DFT results

Q: What does PBEsol give for PdNiGe in P4/nmm (-1.5% biaxial strain in the (110) plane)?
A: The average volume per atom is 13 Å³ per atom.

Q: What does HSE06 give for MoCl3 in R-3c (remark: not the ground state)?
A: The average volume per atom is 23 Å³ per atom.
When MoCl3 (C2/c) is measured, the volume is 22.32 Å³/atom (diffraction).

Q: What does PET-OMat-S (machine-learned potential) give for Cu<sub>4</sub>Si<sub>2</sub>Te<sub>5</sub>S in Cm?
A: The average volume per atom is 25 Å³ per atom.

Q: What does MACE-MPA-0 (machine-learned potential) give for AlAg<sub>2</sub>Sr<sub>2</sub> in Immm?
A: The ΔE<sub>f</sub> is -0.3 eV/atom.